* Ag₂Li₂NbO₁₂Ta₃ [#146], biaxial ε∥ = -1.6%, (0001) plane: GGA-PBEsol atomic volume 11.2 Å³ per atom
* WZ AsIn: r²SCAN+D3(BJ) atomic volume 28.0 Å³ per atom [experimental value: AsIn (F-43m): volume = 27.79 Å³/atom (diffraction)]
* O₈Si₃Zr [#115], at a pressure of 6 GPa: optB88-vdW atomic volume 19.2 Å³ per atom
* AsIn₂N [#115]: PET-OMAD-S (machine-learned potential) atomic volume 21.2 Å³ per atom
* HfKLaO₄ [#129]: MACE-MPA-0 (machine-learned potential) atomic volume 16.2 Å³ per atom
* Pb6S3SeTe2 [C2/m], -0.5% biaxial strain in the (100) plane: LDA atomic volume 27.1 Å³ per atom
* In2O3 [P3121], +1% biaxial strain in the (11-20) plane: MACE-MPA-0 (machine-learned potential) atomic volume 12.9 Å³ per atom [experimental value: unstrained In2O3 (R-3c): volume = 12.61 Å³/atom (diffraction)]
* ordered Ge₀.₅Si₀.₅C [#160]: PET-OMAD-S (machine-learned potential) atomic volume 11.5 Å³ per atom
* Co₆Fe₅Ti [#10]: MACE-MPA-0 (machine-learned potential) atomic volume 11.9 Å³ per atom
* CaO₆SnSrZr [#216]: PET-MAD-S 1.6 (machine-learned potential) atomic volume 13.6 Å³ per atom
* N₈Si₃Zr₃ [#146]: GGA-PBE atomic volume 12.0 Å³ per atom
* wurtzite AlSb, biaxial ε∥ = -1.5%, (0001) plane: GGA-PBEsol atomic volume 28.7 Å³ per atom [experimental value: unstrained AlSb (F-43m): volume = 28.86 Å³/atom (diffraction)]
* alpha′-NaO₅V₂, initial space group: Pmn21: MACE-MPA-0 (machine-learned potential) atomic volume 13.5 Å³ per atom [experimental value: volume = 12.12 Å³/atom (diffraction)]
* ordered Pb₃P₀.₅As₁.₅ [#166], biaxial ε∥ = +0.5%, (0001) plane: PET-OMAD-S (machine-learned potential) atomic volume 32.5 Å³ per atom
* ordered W₀.₁₂₅Mo₀.₈₇₅ [#10], biaxial ε∥ = +0.8%, (100) plane: GGA-PBE atomic volume 16.0 Å³ per atom
* N₅Nb₄ [#87], biaxial ε∥ = -4.5%, (100) plane: GGA-PBE atomic volume 10.6 Å³ per atom [experimental value: unstrained N5Nb4 (I4/m): volume = 11.28 Å³/atom (diffraction)]
* bcc In, uniaxial [111] strain of +2%: GGA-PBE atomic volume 27.3 Å³ per atom [experimental value: unstrained In (I4/mmm): volume = 26.14 Å³/atom (diffraction)]
* C15 Mo₂Zr: r²SCAN atomic volume 18.3 Å³ per atom [experimental value: volume = 18.36 Å³/atom (diffraction)]
* GeO₄Sn₂Zn [#8], at a pressure of 2 GPa: rev-vdW-DF2 atomic volume 14.6 Å³ per atom
* ordered MoSe₀.₂₅Te₁.₇₅ [#156]: rev-vdW-DF2 atomic volume 24.7 Å³ per atom
* ordered GaP₀.₅As₀.₅ [#156]: PET-OMat-S+D3(BJ) (machine-learned potential) atomic volume 21.5 Å³ per atom
* Al₂FeO₆Sc [#164]: GGA-PBEsol (remark: not the ground state) atomic volume 10.1 Å³ per atom
* Nb₂O₉SrV₂ [#41]: PBE+U atomic volume 14.7 Å³ per atom
* Sn2Si3 [Imm2], -0.5% biaxial strain in the (100) plane: MACE-MPA-0 (machine-learned potential) atomic volume 25.7 Å³ per atom
* 3R-MoS₂, uniaxial [112̄0] strain of +1.2%: PET-OMat-S+D3(BJ) (machine-learned potential) atomic volume 17.6 Å³ per atom [experimental value: unstrained MoS2 (R3m): volume = 17.73 Å³/atom (diffraction)]
* PbS₄Sc₂ [#62], uniaxial [001] strain of +2%: MACE-MPA-0 (machine-learned potential) atomic volume 22.0 Å³ per atom [experimental value: unstrained PbS4Sc2 (Pnma): volume = 21.40 Å³/atom (diffraction)]
* BiLaO₃ [#25]: SevenNet-0+D3(BJ) (machine-learned potential) atomic volume 18.2 Å³ per atom
* CoNi₂PdSi₈ [#8], biaxial ε∥ = +1.6%, (010) plane: MACE-MPA-0 (machine-learned potential) atomic volume 14.2 Å³ per atom
* Ru5NiGe3Si3 [Imm2]: r²SCAN atomic volume 12.9 Å³ per atom
* δ-NTa [#225]: LDA atomic volume 10.2 Å³ per atom [experimental value: NTa (P6/mmm): volume = 11.31 Å³/atom (diffraction)]
* Ba₃O₉SnTi₂ [#65], biaxial ε∥ = +0.75%, (010) plane: GGA-PBEsol atomic volume 13.2 Å³ per atom
* C₅HfSi₄ [#156]: GGA-PBE atomic volume 11.6 Å³ per atom